[LDA] PtSi (P213): density of states within about 0.2 eV of the Fermi level = 0.241 states/eV per atom
[vdW-DF-cx] AuCu3-type ScIn3 (Pm-3m): volume = 22.5 Å³ per atom [experimental value: volume 22.18 Å³/atom (diffraction)]
[PBE] InBSbAs (Pmm2): density = 5.673 g/cm³, mean distance to the nearest neighbour = 2.309 Å, lattice constant a = 3.409 Å, lattice constant b = 4.074 Å, lattice constant c = 6.793 Å, mean distance from the B site to its 4 nearest neighbours = 2.232 Å
[rev-vdW-DF2] NaCl-type mercury sulfide, starting from the halite prototype: density = 9.122 g/cm³, mean distance to the nearest neighbour = 2.767 Å, lattice constant a = 5.533 Å, shortest distance from Hg to another atom = 2.767 Å [experimental value: HgS (cinnabar, P3121): density 8.09 g/cm³]
[AM05] ScMn2Sb2 (P-3m1), -1.2% biaxial strain in the (0001) plane: net moment = 0.00 μB per atom
[PBE] ordered Sc0.5In0.5N (P3m1) (remark: doubtful): hole mass (harmonic mean over directions) = 0.586 m_e
[PBEsol] nickel (Fm-3m): volume = 10.4 Å³ per atom [experimental value: volume 10.94 Å³/atom (diffraction)]
[HSE06+D4] CaZn3O4 (R3m): calculated smallest direct gap = 2.691 eV
[PW91] CaCuO2 (P4/mmm), ε_biax = +3.6% in the (001) plane, all other strains zero: density of states within about 0.2 eV of the Fermi level = 0.214 states/eV per atom, mean Fermi velocity = 5.832 10⁵ m/s, energy relative to the unstrained cell = 37.53 meV/atom, mean in-plane stress, positive in tension = 13.15 GPa
[r²SCAN] In5P3As2 (Cm): mean electron mass = 0.05 electron masses
[PBE+D3(BJ)] HfSnCl8 (P2), -3% [100] uniaxial strain (remark: doubtful): hole mass (harmonic mean over directions) = 2.009 m_e
[PBE] Sr2HfSnO6 (P4/m): lowest optical phonon at the zone centre (negative if imaginary) = 54.40 cm⁻¹, mean electronic relative permittivity = 4.279, long-wavelength refractive index (mean over directions) = 2.068, birefringence (extraordinary less ordinary index) = 0.005
[LDA] CsBiF4 (R-3m), at a pressure of 1.5 GPa: hole mass (harmonic mean over directions) = 1.633 m_e
[PBEsol] B2PN, sheet, +0.8% uniaxial strain along a shortest lattice vector: hole mass (harmonic mean over directions) = 0.309 m_e, energy relative to the unstrained cell = 1.163 meV/atom, uniaxial stress, positive in tension = 1.321 N/m
[PET-OMat-S (machine-learned potential)] TiTaMo (Imma) (remark: without LO-TO splitting): top optical phonon = 425 cm⁻¹
[AM05] Ti4Al2CN (P-3m1), at a pressure of 10 GPa: density of states at the Fermi level = 0.457 states/eV per atom